DFT results

| formula | symmetry | case | theory | remark | result | experiment |
|---|---|---|---|---|---|---|
| Fe7Pt3PdNi3 | P4mm, tetragonal | - | PET-OMat-S (machine-learned potential) | without LO-TO splitting | top zone-centre optical mode 278 cm⁻¹ | - |
| SrAg2GeSi | I4mm, tetragonal | - | PET-OMat-S (machine-learned potential) | - | volume 21 Å3/atom | - |
| Ag2MgGeSe3Te | Cm, monoclinic | - | r²SCAN | - | hole effective mass m_h* harmonically averaged over directions 0.232 mₑ | - |
| Y2Sn | P4/nmm, tetragonal | - | PBEsol | - | bulk modulus B_0 62 GPa | - |
| Ni3Fe | P63/mmc | - | r²SCAN | - | ΔH_f -0.1 eV atom⁻¹ | - |
| Mo2Ru7Co3 | Pm, monoclinic | +6.75% shear deformation between [100] and [010] | r2SCAN+rVV10 | - | electronic DOS in a window of about ±0.4 eV centered on the Fermi energy 0.897 states/eV per atom; spin polarization P close to the Fermi level -9.18 %; maximum atom-resolved spin moment 1.641 Bohr magnetons | - |
| Y2ZrIr3 | P4/mmm, tetragonal | biaxially strained by -1% in the (001) plane | BLYP | doubtful | electronic DOS in a window of about ±0.2 eV centered on the Fermi energy 0.440 states/eV per atom | - |
| V4ZnC2As | P-6m2, hexagonal | uniaxial strain ε = +0.75% along [11-20] | HSE06 | - | electronic DOS in a window of about ±0.2 eV centered on the Fermi energy 0.364 states/eV per atom; strain energy 0.715 meV per atom; σ_uniaxial (tensile > 0) 2.409 GPa | - |
| Li4FeN2 | Immm | - | PET-OMat-S (machine-learned potential) | - | ΔH_f -0.3 eV atom⁻¹ | - |
| NaAg2AlCl6 | R3, rhombohedral | biaxially strained by +0.8% in the (10-10) plane | PET-MAD-S 1.6 (machine-learned potential) | - | strain energy 0.349 meV per atom; mean in-plane stress (negative in compression) 0.327 GPa | - |
| TiSn2Pt2S10 | P3m1, trigonal | in the TiSn2Pt2Se10 lattice | r2SCAN+rVV10 | - | avg. NN distance r_NN 2.517 Å; average distance from the S site to its 3 nearest neighbors 2.517 Å | - |
| Hf3Mo2C2N3 | R3m, rhombohedral | at 5 gigapascals | r²SCAN | - | volume 11 Å3/atom | - |
| Hg3STe2 | Imm2, orthorhombic | - | PBEsol | - | volume 31 Å3/atom | - |
| Ti3V2Hf3 | Immm, orthorhombic | - | mBEEF | - | calculated band gap E_g 0.0 eV | - |
| C20H14N4 | P-1, triclinic | at 3 gigapascals | HSE06+D3 | - | calculated lowest direct band-gap energy E_dir 2.698 eV | - |
| PbHg3Te4 | Cm, monoclinic | - | rMS-RPBEl | doubtful: a label or description may not fit the structure that was computed | electronic DOS in a window of about ±0.4 eV centered on the Fermi energy 0.232 states/eV per atom | - |
| matlockite-type BaFI | P4/nmm, tetragonal | - | PBEsol+D3 | - | volume 27 Å3/atom | volume 28.74 Å³/atom (diffraction) |
| chalcopyrite AgAlS2 | I-42d | +2% biaxial strain in the (100) plane | r²SCAN | - | strain energy 3.464 meV per atom; mean in-plane stress (negative in compression) 1.328 GPa | - |
| BaZrN2 | R-3m, rhombohedral | - | LDA | doubtful: the average over energy may be far from the value at the Fermi level itself, and can even change the other way | electronic DOS in a window of about ±0.2 eV centered on the Fermi energy 0.175 states/eV per atom | - |
| ScAl3N4 | R3m, rhombohedral | -2.25% equibiaxial strain in (11-20), other strain components zero | PBEsol | - | hole effective mass m_h* harmonically averaged over directions 1.075 mₑ; strain energy 16.99 meV per atom; mean in-plane stress (negative in compression) -10.81 GPa | - |
| Na3FeO4 | I4/mmm | - | PBEsol+SOC | not the ground state | net magnetization 0.6 μB/atom | - |
| Pb4CdS3Se2 | I4/mmm, tetragonal | uniaxial strain ε = +1.2% along [001] | HSE06 | - | calculated band gap E_g 0.8 eV | - |
| Nb8Cu | I4/mmm | - | PET-OMat-S (machine-learned potential) | without LO-TO splitting | top zone-centre optical mode 209 cm⁻¹ | - |
| Pd5AuSn3 | P6_3/mcm, hexagonal | at 2.5 gigapascals | HSE06 | - | calculated band gap E_g 0.0 eV | - |